First-principles data

1. (001) Ta2NbSi6 surface (C222), 19.7 Å thick film: r²SCAN average distance from each atom to its closest neighbor 2.576 Å, film thickness measured between the outermost atomic centers 17.68 Å, shortest nearest-neighbor distance 2.529 Å
2. γ-indium monoselenide, 2D sheet, 3L: DFT-LDA cleavage energy Ecl 0.17 J m⁻²
3. Sn9Se16Cl2 (C2/m), dopants on nearby sites: r²SCAN+D3(BJ) (remark: doubtful) pair interaction energy (negative = attractive) 0.132 eV
4. In3GaAs4 (P-43m): GGA-PBE lattice parameter a 6.082 Å
5. (11-20) InGaPAs surface (P3m1), 4.1 Å thick film: r²SCAN+D3(BJ) electron affinity 3.63 eV
6. (110) AlInN2 surface (P4/mmm), 8.8 Å thick film: GGA-PBEsol electron affinity 3.31 eV
7. Cd2HgS2Se (P3m1): HSE06@PBE calculated direct band gap 0.964 eV
8. (101) PtAu surface (P4/mmm), 9.1 Å thick film: GGA-PBE (remark: doubtful: it includes the strain energy of another functional's geometry) surface energy γ 1.16 J m⁻²
9. titanium (Ti), slab cut parallel to the (10-10) plane, thickness t ≈ 14 Å: GGA-PBE electron work function 3.49 eV
10. Ga2Al2N3P (P3m1): MACE-MPA-0 (machine-learned potential) (remark: without LO-TO splitting) highest phonon wavenumber at q = 0 (without LO–TO splitting) 671 cm-1
11. 2H-TaS2 (P63/mmc), sheet, 2 layers: DFT-LDA electron work function 6.20 eV [experiment: TaS2 (P63/mmc): work function 5.6 eV]
12. Gd3InN (Pm-3m): PW91 (remark: doubtful) electronic DOS in a window of about ±0.4 eV centered on the Fermi energy 0.381 states/eV per atom, spin polarization near the Fermi level 18.66 %
13. FeCoSi4 (R-3m), (11-20) surface, 7.6 Å film: PET-OMat-S (machine-learned potential) surface energy γ 1.54 J m⁻²
14. stannite copper cadmium tin sulfide (I-42m), neutral V_Cd defect, 32-atom supercell: GGA-PBE (remark: doubtful: the moment doesn't fit the electron count, so bands are partly filled on this k-mesh) M_tot per cell 0.863 Bohr magnetons, maximum atom-resolved spin moment 0.051 Bohr magnetons
15. ZnAl (R-3m), (11-20) surface, 5.7 Å film: PBE+D3 (remark: doubtful: it includes the strain energy of another functional's geometry) surface energy γ 1.16 J m⁻²
16. SiGe5N8 (R-3m): PET-OMAD-S (machine-learned potential) Voigt–Reuss–Hill shear modulus 184.7 GPa, VRH Young's modulus 441.0 GPa, maximum phonon frequency at Γ (simulation cell) 848.0 cm-1, energy of mixing ΔE_mix (reference states: Si3N4 and Ge3N4, both in space group Fd-3m) -0.557 meV/atom, νH 0.194, hardness (Vickers, empirical estimate) 27.89 GPa